With BLYP+D3, we obtain for an isolated sheet of AlPS₄ (space group C2/m, monoclinic) (3 layers) an electron affinity of 3.4 eV.
With HSE12s, we obtain for a cadmium-on-palladium substitution (Cd(Pd)) in PdSrGe₃ (space group I4mm, tetragonal) (1 in 5) a density of states within about 0.4 eV of the Fermi level of 0.265 states/eV per atom.
Calculations on a neutral hafnium interstitial (Hfᵢ) in Ta₂Hf₂C₃ (space group R3m, rhombohedral) (28-atom cell) with r²SCAN (remark: doubtful: the average over energy may be far from the value at the Fermi level itself, and can even change the other way) yield a density of states within about 0.4 eV of the Fermi level of 0.396 states/eV per atom.
Calculations on AlCoTi₂ (space group R3m, rhombohedral) with GGA-PBEsol yield a lowest optical phonon at the zone centre (negative if imaginary) of 100.4 cm⁻¹.
With r²SCAN, we obtain for Cu substituting for Co in Li2CoGeS4 (space group Pc) (1 in 4) a lattice constant a of 6.232 Å, a lattice constant b of 6.463 Å, a lattice constant c of 10.01 Å, a mean distance from the doped site to its 4 nearest neighbours of 2.282 Å and a change in volume per atom of -0.238 %.
Calculations on the NbTa₂AsP₂(010) surface (space group Amm2, orthorhombic) (14.9 Å film) with GGA-PBEsol yield a surface energy of 2.9 J/m².
Calculations on the (101) surface of MoCuAl4 (space group P4/mmm) (16.9 Å film) with LDA yield a computed band gap of 0.0 eV.
With r²SCAN, we obtain for Na4MgGe2Se6 (space group C2) a lattice constant a of 7.725 Å, a lattice constant b of 11.97 Å and a lattice constant c of 7.094 Å. In experiments on it, a = 7.722, b = 11.994, c = 7.096 Å (on the paper's own axes).
With GGA-PBEsol, we obtain for the Y₄SeS₂(10-11) surface (space group R-3m, rhombohedral) (6.6 Å film) a work function of 3.5 eV.
Calculations on the (110) surface of TiVO4 (space group I41md) (11.4 Å film) with r2SCAN+D3(BJ) yield a computed band gap of 0.2 eV.
With r2SCAN+rVV10, we obtain for a sheet of SnAt2 an electron affinity of 3.7 eV.
With vdW-DF-cx, we obtain for CuNi₃ (space group P4/mmm, tetragonal) a density of states within about 0.2 eV of the Fermi level of 1.349 states/eV per atom, a mean Fermi velocity of 2.275 10⁵ m/s, a spin polarisation near the Fermi level of -72.35 % and a largest spin moment on one atom of 0.608 μB.
Calculations on an isolated sheet of Pt₄SSe₄Te₃ (space group Pm, monoclinic) (2 layers) with rVV10 (remark: doubtful) yield a work function of 4.7 eV.
With HSE06+D3(BJ), we obtain for Bi₆S₁₁I (space group Cm, monoclinic) (far pair) a computed widest gap near the Fermi level of 1.506 eV and a computed gap between filled and empty levels of 1.506 eV.
With PBEsol+DMFT, we obtain for a neutral titanium-on-manganese antisite (Ti(Mn)) in Mn₂TiS₆ (space group P-3m1, trigonal) (36-atom cell) a largest lasting moment of a d shell in the paramagnet of 3.162 μB and a largest instantaneous moment of a d shell of 3.396 μB.
Calculations on Bi₂Li₂SrBaTe₆ (space group Pm, monoclinic) with WC yield a hole mass (harmonic mean over directions) of 0.699 m_e.
Calculations on Zn₁₀Ti₇ZrHf₂ (space group I4mm, tetragonal) with PET-OMat-S (machine-learned potential) yield a transverse speed of sound in a polycrystal of 2.556 km/s and an elastic Debye temperature of 335.3 K.
With mBEEF, we obtain for Y4N2S2Se (space group C2/m) a hole mass (harmonic mean over directions) of 0.634 m_e.
Calculations on Mo₂WNb (space group Fm-3m, cubic) with r2SCAN+SOC yield a density of states within about 0.4 eV of the Fermi level of 0.463 states/eV per atom.
Calculations on Cd substituting for Au in Zr2AuAl2 (space group C2/m) (1 in 6) with r2SCAN+D3(BJ)-ATM yield a substitution energy of 1.4 eV.
Calculations on the Pt₂Rh₅(100) surface (space group I4/mmm, tetragonal) (6.7 Å film) with BEEF-vdW yield a computed band gap of 0.0 eV.
Calculations on ScInZnSe3 (space group Cmcm) with GGA-PBEsol (remark: doubtful) yield a mean electron effective mass of 0.74 electron masses.
With BEEF-vdW, we obtain for the Al₃CuY₂(11-20) surface (space group P3m1, trigonal) (6.6 Å film) (remark: doubtful: it includes the strain energy of another functional's geometry) a surface energy of 1.3 J/m².
Calculations on the (110) surface of IrGe (space group Pnma) (6.0 Å film) with GGA-PBEsol yield a work function of 4.8 eV.
Calculations on a neutral tellurium-on-selenium antisite (Te(Se)) in GaNb₄Te₆Se₂ (space group Imm2, orthorhombic) (26-atom cell) with HSE06 (remark: doubtful: the average over energy may be far from the value at the Fermi level itself, and can even change the other way) yield a density of states within about 0.4 eV of the Fermi level of 0.278 states/eV per atom.
Calculations on a beryllium-on-nickel substitution (Be(Ni)) in L12 Ni₃Pt (space group Pm-3m, cubic) (1 in 24) with r²SCAN yield a density of states within about 0.4 eV of the Fermi level of 1.085 states/eV per atom, a spin polarisation near the Fermi level of -69.85 %, a net spin moment of the cell of 21.27 μB and a largest spin moment on one atom of 0.943 μB.
Calculations on Ag₂Mg₄Ca (space group P4₂/mnm, tetragonal) with r²SCAN yield a density of states within about 0.4 eV of the Fermi level of 0.396 states/eV per atom.
With GGA-PBEsol, we obtain for a substitutional molybdenum dopant (Mo(Ge)) (site 2 of 2) in 4H-Ge (1 in 32) a substitution energy of 3.1 eV.
With DD-r2SCANH, we obtain for a neutral hydrogen vacancy (V(H)) (site 2 of 2) in GdH₂O₂Cl (space group P2₁/m, monoclinic) (24-atom cell) (remark: doubtful) a computed widest gap near the Fermi level of 3.935 eV.
With r²SCAN, we obtain for the (110) surface of TiMnRh2 (space group P4/mmm) (6.5 Å film) (remark: doubtful: it includes the strain energy of another functional's geometry) a surface energy of 2.1 J/m².
Calculations on Al₄Pt₇Ni (space group Pm, monoclinic) with r²SCAN yield a density of states within about 0.4 eV of the Fermi level of 0.407 states/eV per atom and an energy of mixing from Ni2Al and Pt2Al in the Pnma structure of -12.86 meV/atom.
With LDA, we obtain for Ga₂Al₂In₂Te₅Se (space group Cm, monoclinic) (remark: doubtful: it includes the strain energy of another functional's geometry) a formation energy of -0.3 eV per atom.